Calculations on hexagonal CaO3Pd [P63mc] with PET-OMAD-S (machine-learned potential) (remark: without LO-TO splitting) yield a highest optical phonon frequency at Γ of 655 cm^-1.
Calculations on In3VO7 [R3m] (+2% biaxial strain in the (0001) plane) with DD-PBE0 yield a theoretical smallest valence-to-conduction band gap at the same k-point of 4.967 eV.
Calculations on tetragonal xenon difluoride [I4/mmm] with HSE06+BSE yield a binding energy Eb of the lowest-energy direct exciton of 3.495 eV and a first bright exciton energy EX of 2.748 eV.
Calculations on tetragonal Li2MoNaO4 [P-421m] with r2SCAN yield an atomic volume of 9.2 Å3/atom.
Experimentally, Fe (Fm-3m) has a volume of 11.58 Å³/atom (diffraction). With r2SCAN, we obtain for cubic iron [Fm-3m] (remark: doubtful) an atomic volume of 12.3 Å3/atom.
With r2SCAN, we obtain for tetragonal Co4Sc3Ta [P4/mmm] (+1% biaxial strain in the (001) plane) a length of lattice vector a of 3.104 Å, a lattice parameter c of 12.45 Å, a mass density of 7.638 g cm⁻³, an average nearest-neighbor distance of 2.643 Å, a minimum first-shell distance around Ta of 2.583 Å and a maximum first-shell Ta–neighbour separation r_max of 2.583 Å.
Calculations on hexagonal IrLa3Ni2Pb3 [P-62m] (-2.25% biaxial strain in the (0001) plane) with r2SCAN yield an atomic volume of 23.0 Å3/atom.
Calculations on tetragonal PbSeSnTe [P4/nmm] with PET-MAD-S 1.6 (machine-learned potential) (remark: doubtful: it includes the strain energy of another functional's geometry) yield an E_form of -0.47 eV atom⁻¹.
As measured, NbS2 (phase not stated) has a density of 4.4 g/cm³. Calculations on NbS2 [R-3m] with r2SCAN+D3(BJ) yield a length of lattice vector a of 3.370 Å, a lattice parameter c of 18.13 Å, a mass density of 4.387 g cm⁻³, an average nearest-neighbor distance of 2.473 Å, a minimum first-shell distance around S of 2.473 Å and a maximum first-shell S–neighbour separation r_max of 2.473 Å.
With HISS+SOC, we obtain for tetragonal Br2O6Sb4Sr [I4/mmm] (+1.5% biaxial strain in the (001) plane) a theoretical E_gap of 1.28 eV.
With HSE06+D3, we obtain for orthorhombic selenium trioxide [Cmcm] (at 4 GPa) (remark: doubtful) a mh* (harmonic average over directions) of 2.293 m₀.
With MS-PBEl, we obtain for orthorhombic Ag2Cl4CuLi [Pmm2] a theoretical E_gap of 1.13 eV.
Calculations on Be2F3I [Cm] with HSE06+D3 yield a mass density of 2.772 g cm⁻³, an average nearest-neighbor distance of 1.700 Å, a length of lattice vector a of 11.64 Å, a b lattice parameter of 4.628 Å, a lattice parameter c of 4.774 Å and an interaxial angle β in the conventional cell of 109.9 degrees.
With r2SCAN, we obtain for Hg2Zn3SSe4 [R3m] a mh* (harmonic average over directions) of 0.165 m₀.
Calculations on rhombohedral Br6In2RbY [R3] (+0.8% biaxial strain in the (10-10) plane) with SevenNet-l3i5 (machine-learned potential) yield an atomic volume of 42.8 Å3/atom.
With r2SCAN, we obtain for hexagonal C2MoNb [P-6m2] a Debye temperature from elastic constants of 674.0 K.